L12 FePd3, under biaxial strain of -1.2% in the (001) plane; PET-OMat-S (machine-learned potential); volume: 14.5 Å³ per atom
CaF2-type nickel disilicide, under 6 GPa; PW91; volume: 13.0 Å³ per atom; vs observed: NiSi2 (Fm-3m) at ambient pressure: volume = 13.17 Å³/atom (diffraction)
TlFeO3 (thallium iron oxide) (space group No. 167); PET-OMat-S (machine-learned potential); volume: 12.1 Å³ per atom; vs observed: TlFeO3 (Pnma): volume = 11.28 Å³/atom (diffraction)
ordered Ge0.5Si0.5C (space group No. 156), under biaxial strain of +2.4% in the (11-20) plane; MACE-MPA-0 (machine-learned potential); volume: 12.0 Å³ per atom
ilmenite CdSnO3 (space group R-3), at 3 GPa; DFT-PBE; volume: 13.3 Å³ per atom
TaNb2N3 (space group C2/m), at 10 GPa; DFT-PBEsol; volume: 10.2 Å³ per atom
Ti4MoN5 (space group R-3m), -2% biaxial strain in the (0001) plane; PET-OMat-S (machine-learned potential); volume: 9.5 Å³ per atom
ordered Ga0.5Al0.5P (space group No. 115); DFT (LDA); volume: 19.8 Å³ per atom
Fe3Pb (space group Fm-3m); DFT-PBEsol; volume: 13.7 Å³ per atom
A-type Y2O3 (space group P-3m1); PET-OMat-S (machine-learned potential); volume: 13.7 Å³ per atom; vs observed: Y2O3 (Ia-3): volume = 14.90 Å³/atom (295 K, diffraction)
SnTiSe4 (tin titanium selenide) (space group No. 82); DFT-r2SCAN; volume: 30.4 Å³ per atom
GeHfO8Ti2 (space group No. 25), under biaxial strain of -1% in the (001) plane; rVV10; volume: 11.4 Å³ per atom
Sn3N4 (tin nitride) (space group No. 227), under 20 GPa; MACE-MPA-0 (machine-learned potential); volume: 12.2 Å³ per atom
InBNP (space group P3m1); MACE-MPA-0 (machine-learned potential); volume: 14.2 Å³ per atom
MoCo2B4 (molybdenum cobalt boride) (space group No. 71); DFT (LDA); volume: 7.9 Å³ per atom; vs observed: volume = 8.34 Å³/atom (diffraction)
ordered AlAs0.5Sb0.5 (space group No. 156); PET-MAD-S 1.6+D3(BJ) (machine-learned potential); volume: 25.8 Å³ per atom